Boltzmann equation in r²SCAN+U run on CuPtO2 (No. 53), temperature: 300 (remark: without scattering by spins) finished: mean phonon thermal conductivity κ_ph at 300 K calculated using r2SCAN with a Hubbard U correction = 51.6 W/m·K, smallest principal value of the lattice thermal conductivity tensor at 300 K from the Boltzmann transport equation with r²SCAN+U = 41.61 W/m·K, lattice thermal conductivity anisotropy κ_max/κ_min at 300 K (r2SCAN+U, BTE) = 1.39
r²SCAN+rVV10 run on InSb3O6 (No. 5), (110) facet finished: E_surf = 0.67 J m⁻²
r²SCAN run on Mg2Hf2ZrH10 (No. 166) finished: cell volume per atom = 8.7 Å³ per atom
HSEsol run on AgMgGaSe3 (No. 8) finished: calculated direct gap E_g^dir = 1.26 eV, calculated SOC-corrected band gap = 1.20 eV, density = 4.90 g/cm³, energy relative to competing phases = 36 meV/atom
HSE06+D3 run on Ga2As2HBr (No. 160) finished: formation energy from the elements = -0.40 eV atom⁻¹
r²SCAN run on LiBe2AlS4 (No. 82) finished: bulk modulus B = 76 GPa
r²SCAN run on Cu4CdSn (No. 187) finished: cell volume per atom = 14.8 Å³ per atom
r²SCAN run on KNa2PO4 (No. 31) finished: largest squared coupling factor of the longitudinal thickness mode = 3.6 %, highest longitudinal piezoelectric charge constant = 19.5 pC/N, maximum longitudinal piezoelectric stress coefficient = 0.38 C m⁻², maximum e31,f = 0.66 C m⁻², largest g_33 over all crystal orientations = 274.1 mV m/N, maximum energy harvesting figure of merit e31,f²/ε = 6.8 GPa
r²SCAN, from the optical spectrum run on Ba2C6N (No. 164) finished: free-carrier plasma energy = 4.00 eV
r²SCAN run on K3Ba2P (No. 166) finished: calculated bandgap energy = 0.00 eV
HSE run on HgGaAlGeAs4 (Pc) finished: calculated direct gap E_g^dir = 0.93 eV
r²SCAN run on HfTiPt6 (No. 194) finished: ω_log (r2SCAN) = 13.8 meV, product λ⟨ω²⟩ of EPC constant and mean square phonon frequency = 18 meV²
r²SCAN+rVV10 run on SrAl2Ge2 (No. 164) finished: density = 4.16 g/cm³, energy relative to competing phases = -120 meV/atom, E_coh = 4.01 eV atom⁻¹, electronic density of states at the Fermi level N(E_F) = 0.06 per eV per atom
r²SCAN run on MoTeO6 (No. 148) finished: low-frequency dielectric constant = 54.0
r²SCAN, of the electrons alone, at long wavelengths run on SrAl2O(BO3)2 (No. 155) finished: linear birefringence = 0.068, optical refractive index = 1.538
r²SCAN run on Rb2Mo3O9(SeO3) (No. 159) finished: calculated bandgap energy = 2.87 eV
Boltzmann equation in PET-MAD, on a structure that the potential relaxed and DFT didn't run on ZnBeGeS4 (No. 82), temperature: 300, grain: 20 finished: average lattice thermal conductivity at 300 K for a grain size of 20 nm (BTE, machine-learning potential) = 2.81 W/m·K
r²SCAN run on aluminum nitride (AlN) (No. 181) finished: formation energy from the elements = -1.21 eV atom⁻¹; vs measured: AlN (P63mc): formation enthalpy = -318 kJ/mol (298 K, Kubaschewski thermochemical tables)
r²SCAN+U run on CaCuO2 (No. 65) finished: maximum atomic magnetic moment μ_max = 0.58 μ_B, magnetic polarization J = 0.00 T, energy by which FM order is favored over the best competing order = -122 meV per magnetic atom; vs measured: CaCuO2 (P4/mmm): ordered moment = 0.51 μB (for Cu)
r²SCAN run on Sr2TaO4 (No. 139) finished: difference in reflectivity between polarization directions at a wavelength of 633 nm = 24 points, ⟨ε_2^inter⟩ (λ = 800–2500 nm) = 4.0, mean absorption cross section per unit volume of a small sphere in water at wavelengths from 700 to 1350 nm = 30.0 μm² per μm³, mean absorption cross section per unit volume of a small sphere in water at wavelengths from 400 to 700 nm = 8.0 μm² per μm³
r²SCAN run on MgCdSb4 (P21) finished: r2SCAN ω_ln for hole doping of 0.1 per atom = 5.1 meV
GGA-PBEsol run on Ni3H2Se (No. 139) finished: modulus of rigidity = 37 GPa, Young's modulus = 93 GPa
HSE run on SrPtO3 (No. 63) finished: calculated direct gap E_g^dir = 2.89 eV, density = 8.91 g/cm³, energy relative to competing phases = 21 meV/atom
r²SCAN run on Ba2Ge (No. 225), (110) facet finished: E_surf = 0.45 J m⁻²
HSE run on TlScSe2 (No. 166) finished: smallest vertical energy difference, up to 5 eV, between the electron band and the next band near the conduction band edge in HSE06 = 0.32 eV, larger of the average electron and hole effective masses in HSE06 = 0.86 m_0, HSE06 contrast between electron and hole directions = 2.6
r²SCAN run on Sc5Ge3 (P63/mcm), (11-22) surface finished: E_surf = 1.45 J m⁻²
r²SCAN run on SnGeSi4 (No. 166) finished: bulk modulus B = 78 GPa
rev-vdW-DF2 run on Au5Sb2 (No. 166) finished: net spin moment = 0.00 Bohr magnetons per atom
Boltzmann equation in r²SCAN run on Mg2GeSiN4 (No. 31) finished: wave-like tunneling fraction of the lattice thermal conductivity at 300 K from the Boltzmann transport equation with r2SCAN = 0.37 %, max-to-min anisotropy ratio of the phonon thermal conductivity at 300 K from r²SCAN BTE calculations = 1.67, smallest principal value of the lattice thermal conductivity tensor at 300 K calculated with the r²SCAN functional = 45.0 W/m·K, mean relative phonon linewidth at 300 K (BTE, r2SCAN) = 0.41 %, κ_l,avg (300 K, phonon BTE, r2SCAN) = 63.49 W/m·K
Boltzmann equation in r²SCAN+U, with Mn's mass set to 27 run on manganese orthosilicate (Mn2SiO4) (No. 227), temperature: 300, mass of: Mn, mass: 27.0 (remark: without scattering by spins) finished: b-axis κ_L at 300 K (r2SCAN+U, phonon BTE, one element's mass altered) = 9.35 W/m·K, κ_L along c at 300 K (r2SCAN+U BTE, modified mass for one element) = 9.35 W/m·K
r²SCAN+U run on KBa7Fe2Ti3Nb3O24 (R3m) finished: net spin moment = 0.00 Bohr magnetons per atom
r²SCAN+rVV10 run on Nb2SiTe4 (No. 14), ISPIN = 1 finished: bulk modulus B = 40 GPa